First-principles data

Na2VO3F (Pnma) by PBE+U => average volume per atom 15 Å³/atom
fcc Ni by LDA (VWN) => DOS within ~0.2 eV of E<sub>F</sub> 1.771 states/eV per atom, average v<sub>F</sub> 2.706 10⁵ m/s, spin polarisation of the electronic states near the Fermi level -79.53 %, maximum atom-resolved spin moment 0.639 μB [experimental value: ordered moment 0.6 μB (for Ni, reduced to saturation at 0 K)]
MgCl2, sheet, on the lattice of MgBr2 by HSE06@PBE => calculated smallest direct gap 7.093 eV
Fe7Pd (Im-3m) by LAK (remark: doubtful) => average volume per atom 13 Å³/atom
ordered AgAl<sub>0.5</sub>Ga<sub>0.5</sub>S<sub>2</sub> (No. 82) by MS2 => average volume per atom 21 Å³/atom
Sb<sub>2</sub>SeTe<sub>2</sub>, free-standing 2D crystal, uniaxial Δa/a<sub>0</sub> = +1.5%, with a the shortest lattice vector by DFT-r2SCAN => elastic strain energy 1.238 meV/atom, uniaxial stress (tension positive) 0.881 N/m
ilmenite-type MgGeO<sub>3</sub> by HSE03 => calculated smallest direct gap 5.946 eV [experimental value: MgGeO3 (Pbca): optical gap 5.68 eV (polycrystal, 295 K, diffuse reflectance)]
SnGeBi<sub>2</sub>Te<sub>5</sub> (No. 160), ε<sub>biax</sub> = -1% in the (0001) plane by rev-vdW-DF2 => calculated band gap 0.0 eV